r2SCAN gives Cu3Au3Ga in P63/m a V/N of 15 A^3/atom.
r2SCAN predicts that Ba3Lu2MoO9 in P-3m1 has a V/N of 15 A^3/atom.
r2SCAN+U predicts that Na4CoAuO5 in Cmcm has a V/N of 13 A^3/atom. Experiment gives Na4CoAuO5 (P21/m) a volume of 12.99 Å³/atom (diffraction).
r2SCAN predicts that ScMn2Si2 in Pbcm has a V/N of 14 A^3/atom.